Formula, Symmetry, System, Method, Volume [Å³ per atom], measured
orthorhombic zinc tantalate (ZnTa2O6), Imm2, -, LDA, 11.7, ZnTa2O6 (Pbcn): volume = 11.32 Å³/atom (diffraction)
orthorhombic HfMoGe, Pnma, "biaxial ε∥ = +1.5%, (100) plane", r2SCAN, 17.4, -
cubic Cu3AsS4, P-43m, "biaxial ε∥ = +2.4%, (001) plane", HSE06, 18.8, unstrained Cu3AsS4 (Pmn21): volume = 18.27 Å³/atom (diffraction)
tetragonal Ta2W2Mo, I4mm, -, r²SCAN+rVV10, 16.4, -
Ca3SeC3, P-6m2, -1% biaxial strain in the (0001) plane, r2SCAN, 18.8, -
Sn2SiGe2, R3m, -, rev-vdW-DF2, 27.7, -
trigonal Sc3Zn2Ga, P-3m1, -, AM05, 18.1, -
trigonal Hf2ZrSeTe5, P3m1, at p = 2 GPa, rVV10, 28.7, -
trigonal In4NP3, P3m1, -, GFN1-xTB (tight binding), 24.4, -
tetragonal La3ZnIn2, P4/mmm, "biaxial ε∥ = +0.75%, (001) plane", LDA, 27.2, -
cubic Zr3CdC, Pm-3m, -, LDA, 18.0, -
orthorhombic Ga5N2As3, Imm2, -, mBEEF, 17.6, -
rhombohedral TiNb3Ru, R3m, -, HSE06, 16.4, -
tetragonal CsRb3Pd2H8, P-4, -, PBEsol, 21.2, -
orthorhombic CaMnAgGe2, F222, -, r²SCAN+rVV10, 19.5, -
orthorhombic PbGe2Si2, Imm2, -, PET-OMAD-S (machine-learned potential), 24.6, -